Computed values

Formula  Space group  Functional  Remark  Result  experiment
Cs₂Cu₂HfS₄  C2/m  HSE06  -  calculated Eg (direct) 1.03 eV; calculated Eg (with SOC) 1.03 eV; calculated Eg^dir (with SOC) 1.03 eV  -
Sr₂PN₃  Cmcm  r²SCAN  -  calculated Eg (direct) 2.33 eV  -
GdPuBr₆  C2  HSE06  -  calculated Eg (direct) 3.48 eV  -
CaNiPd₃O₈  R-3m  HSE06  -  calculated Eg (direct) 2.92 eV  -
Cu2CdGeSe4  Pmn21  HSE06  -  calculated Eg (direct) 0.94 eV; calculated Eg (with SOC) 0.87 eV; calculated Eg^dir (with SOC) 0.87 eV  band gap = 1.2 eV (orthorhombic)
NaClO₄  Pnma  r²SCAN  -  calculated Eg (direct) 6.44 eV  -
Rb₂Cr₂O₇  P2₁/c  HSE06  -  calculated Eg (direct) 4.35 eV; calculated Eg (with SOC) 4.35 eV  -
Li2MgSi  P-43m  r²SCAN  -  calculated Eg (direct) 0.46 eV  -
Ti₂VO₃(PO₄)  P1  HSE06  -  calculated Eg (direct) 2.06 eV  -
SrMoO₄  P2₁/c  HSE06  -  calculated Eg (direct) 5.79 eV; calculated Eg (with SOC) 5.75 eV  -
SrZnHf₂N₄  Cmcm  HSE06  -  calculated Eg (direct) 1.81 eV; calculated Eg (with SOC) 1.57 eV; calculated Eg^dir (with SOC) 1.82 eV  -
Ba₆SnGe₂  Immm  HSE06  -  calculated Eg (direct) 0.48 eV; calculated Eg (with SOC) 0.47 eV  -
NaLa₂GaS₅  Cmc2₁  HSE06  -  calculated Eg (direct) 2.28 eV; calculated Eg (with SOC) 2.15 eV  -
Eu(HF₂)₂  Fddd  HSE06  -  calculated Eg (direct) 3.18 eV  -
Na₄GeO₃  Cc  HSE06  -  calculated Eg (direct) 2.94 eV; calculated Eg (with SOC) 2.76 eV  -
AgSbSBr₂  Cmcm  HSE06  -  calculated Eg (direct) 1.13 eV; calculated Eg (with SOC) 1.08 eV; calculated Eg^dir (with SOC) 1.08 eV  -
BaSrHgAs₂  Cmc2₁  HSE06  -  calculated Eg (direct) 0.71 eV; calculated Eg (with SOC) 0.67 eV; calculated Eg^dir (with SOC) 0.67 eV  -
LaCuSnS₃  P2₁/m  HSE06  -  calculated Eg (direct) 1.88 eV; calculated Eg (with SOC) 1.88 eV; calculated Eg^dir (with SOC) 1.88 eV  -
BiCuMgS₃  P2₁/m  r²SCAN  -  calculated Eg (direct) 0.76 eV; calculated Eg (with SOC) 0.17 eV  -
CsKThBr6  P-31c  HSE06  -  calculated Eg (direct) 5.76 eV; calculated Eg (with SOC) 5.64 eV; calculated Eg^dir (with SOC) 5.64 eV  -
Fr₂NaAcI₆  Fm-3m  HSE06  -  calculated Eg (direct) 4.51 eV; calculated Eg (with SOC) 4.28 eV; calculated Eg^dir (with SOC) 4.28 eV  -
Rb₂NaMnF₆  I4/mmm  HSE06  -  calculated Eg (direct) 3.58 eV  -
SrCoO₃  Pna2₁  r2SCAN+U  -  calculated Eg (direct) 1.74 eV  -
Ga₂TaSbO₈  Cmmm  HSE06  -  calculated Eg (direct) 3.56 eV; calculated Eg (with SOC) 3.51 eV; calculated Eg^dir (with SOC) 3.57 eV  -
C₁₂H₁₇KO  P2₁  HSE06  -  calculated Eg (direct) 3.89 eV; calculated Eg (with SOC) 3.88 eV  -
CH₅BN₂S  Pnma  HSE06  -  calculated Eg (direct) 5.04 eV; calculated Eg (with SOC) 5.03 eV  -
Li₂NiSiO₄  Pc  HSE06  -  calculated Eg (direct) 4.52 eV  -
Cs₃TlW₂S₈  P-3m1  HSE06  -  calculated Eg (direct) 2.73 eV; calculated Eg (with SOC) 2.43 eV; calculated Eg^dir (with SOC) 2.45 eV  -
Fr₂PtI₆  Fm-3m  r2SCAN+rVV10  -  calculated Eg (direct) 0.67 eV; calculated Eg (with SOC) 0.54 eV; calculated Eg^dir (with SOC) 0.71 eV  -
fergusonite YNbO₄  C2/c  HSE06  -  calculated Eg (direct) 5.38 eV; calculated Eg (with SOC) 5.24 eV  optical gap = 4.4 eV (at an unstated temperature, from Tauc plots of transmittance, on a single crystal), optical gap = 4.3 eV (luminescence excitation spectrum)
Rb₃Dy₂ErO₆  C2/m  r²SCAN  4f levels left out  calculated Eg (direct) 4.19 eV  -
NaAuBr4·2H2O  Pnma  HSE06  -  calculated Eg (direct) 1.90 eV; calculated Eg (with SOC) 1.87 eV; calculated Eg^dir (with SOC) 1.88 eV  -